DFT results

[HSE06+D3(BJ)] gallium telluride GaTe (R-3m): calculated direct band gap = 1.250 eV; vs lab value: GaTe (P63/mmc): smallest direct gap = 1.45 eV (film, optical transmission)
[r2SCAN+SOC] CaLa2AgAl3Ge2 (Amm2): average volume per atom = 23 A^3/atom
[GFN1-xTB (tight binding)] Sn3Ge8Pb (P3m1), -2.25% (11-20) biaxial strain: strain energy = 6.662 meV/atom, mean in-plane normal stress in the tension-positive convention = -1.715 GPa
[GGA-PBEsol] ordered Ga0.4Al0.6P (R3m), pressure: 4 GPa (remark: without LO-TO splitting): highest phonon wavenumber at q = 0 (without LO–TO splitting) = 483 cm-1
[PET-OMAD-S (machine-learned potential)] Sc2ZnGa (P4/mmm): lowest zone-centre optic mode frequency (negative when imaginary) = 60.13 cm-1
[r²SCAN] In2Ga2AsP2Sb (P2), pressure: 2 GPa (remark: without LO-TO splitting): highest phonon wavenumber at q = 0 (without LO–TO splitting) = 326 cm-1
[BLYP] barium copper hafnium sulfide BaCu2HfS4 (I222) (remark: doubtful: it includes the strain energy of another functional's geometry): E_form = -1.3 eV atom⁻¹
[OFR2] intermetallic TiRhAl2 (P4/mmm): E_form = -0.7 eV atom⁻¹